DFT results

Q: What does LAK give for a neutral Al-on-Mo antisite in TaNbMo2Al12 (space group Pmmm) (32-atom cell)?
A: The DOS within ~0.4 eV of E_F is 0.347 states/eV per atom.

Task: estimate the DFT (PBEsol) result for NaBiO₃ (sodium bismuthate(V)) (space group R-3c, rhombohedral).
Answer: volume per atom 13 Å^3/atom
Experimentally, NaBiO3 (R-3) has a volume of 14.31 Å³/atom (diffraction).

Task: estimate the DFT (PBEsol) result for a (010)-oriented surface of ordered Ta₀.₅Nb₀.₅ (space group Cmmm, orthorhombic) (9.3 Å slab).
Answer: surface energy per unit area 2.4 J/m2

Task: estimate the DFT (PBEsol) result for a (110)-oriented surface of IrRu (space group P4/mmm, tetragonal) (11.4 Å slab).
Answer: mean NN distance 2.610 Å, vertical distance between the film's topmost and bottommost nuclei 9.350 Å and minimum distance between any two atoms 2.582 Å

Task: estimate the SevenNet-l3i5 (machine-learned potential) result for a (100)-oriented surface of FeLaSi (space group P4/nmm, tetragonal) (4.0 Å slab).
Answer: surface energy per unit area 1.1 J/m2

Task: estimate the DFT (PBE) result for InW₃ (space group Fm-3m, cubic).
Answer: DOS within ~0.4 eV of E_F 0.822 states/eV per atom, shear modulus (VRH average) 48.15 GPa, polycrystalline Young's modulus (Hill) 135.1 GPa and highest Gamma-point phonon wavenumber of the calculated cell 196.4 1/cm

Task: estimate the DFT (PBE) result for Cs₂H₆O₆Sn (space group R-3, rhombohedral).
Answer: volume per atom 14 Å^3/atom

Task: estimate the PBEsol+D3(BJ) result for a (100)-oriented surface of cassiterite (stannic oxide) (11.9 Å slab).
Answer: electron affinity χ 6.6 eV
In the lab, SnO2 (rutile, P42/mnm) shows an electron affinity of 4.5 eV (approximate, from conduction band minimum versus vacuum).

Task: estimate the DFT (PBEsol) result for the (100) surface of TiMn2Sn (space group Ama2) (8.8 Å film) (remark: doubtful).
Answer: theoretical E_gap 0.0 eV

Q: What does DFT (PBEsol) give for the (10-10) surface of InAlO3 (space group P63/mmc) (8.5 Å film)?
A: The theoretical min. direct gap is 1.521 eV.

Task: estimate the PET-OMat-S (machine-learned potential) result for Si₄TaTi (space group F222, orthorhombic).
Answer: formation energy per atom -0.5 eV/atom

Task: estimate the DFT (r2SCAN) result for a (010)-oriented surface of CGe₃Si₃Sn (space group Cm, monoclinic) (11.4 Å slab).
Answer: work function 4.4 eV

Q: What does DFT (PBEsol) give for the (110) surface of Co (space group Fm-3m) (8.6 Å film)?
A: The mean NN distance is 2.358 Å, the vertical distance between the film's topmost and bottommost nuclei is 7.121 Å and the minimum distance between any two atoms is 2.329 Å.

Q: What does DFT (LDA) give for ordered Hf₀.₂₅Zr₀.₇₅SeS (space group C2, monoclinic)?
A: The volume per atom is 23 Å^3/atom.

Task: estimate the rev-vdW-DF2 result for a (11-20)-oriented slab of GeTe (germanium monotelluride) (approx. thickness 13 Å, Pb instead of the outermost Ge).
Answer: E_vac − E_VBM 4.3 eV

Task: estimate the DFT (PBE) result for rock-salt InN (space group Fm-3m) (remark: doubtful: so small a gap may close between the k-points).
Answer: theoretical E_gap 0.0 eV
Experimentally, InN (phase not stated) has a band gap of 0.7 eV (298 K, low doping, approximate).

Q: What does DFT (PBEsol) give for S-site P in sulvanite copper niobium sulfide (space group P-43m, cubic) (dopant: P, 25%)?
A: The a is 5.416 Å, the average nearest-neighbor distance at the 4-coordinate dopant site is 2.323 Å and the relative change in volume per atom is 0.111 %.

Task: estimate the DFT (PBEsol) result for Al-site Cd (next to 8 Al, 2 Ti and 2 W) in Al₆TiW (space group C2/m, monoclinic) (on 1 of 18 sublattice sites).
Answer: DOS within ~0.4 eV of E_F 0.302 states/eV per atom

Q: What does DFT (PBEsol) give for HfS₄V (space group Pc, monoclinic)?
A: The a is 5.840 Å, the b lattice parameter is 6.095 Å, the length of lattice vector c is 5.855 Å, the mass density is 5.700 g/cc, the mean NN distance is 2.389 Å and the lattice parameter β (conventional cell) is 90.65 °.

Task: estimate the r²SCAN+D3(BJ) result for a 2D sheet of tetragonal bismuthyl bromide (1 monolayer).
Answer: electron affinity χ 4.7 eV

Task: estimate the vdW-DF-cx result for KBiPb (space group Imma).
Answer: theoretical E_gap 0.0 eV

Task: estimate the DFT (LDA) result for a (010)-oriented surface of ordered Sb₂S₁.₅Te₁.₅ (space group C2/m, monoclinic) (8.2 Å slab).
Answer: mean NN distance 2.575 Å, vertical distance between the film's topmost and bottommost nuclei 7.681 Å and minimum distance between any two atoms 2.418 Å

Q: What does PBE+D3(BJ) give for a neutral Zr-site vacancy in ordered Zr₀.₅Ti₀.₅S₂ (space group P-3m1, trigonal) (24 atoms/cell)?
A: The mean radial shift ⟨Δr⟩ of the defect's first neighbours (negative if inward) is -0.043 Å and the maximum host-atom displacement is 0.046 Å.

Q: What does PBEsol+D3(BJ) give for the (100) surface of RbAuS (space group Cmcm) (13.2 Å film)?
A: The theoretical min. direct gap is 1.930 eV.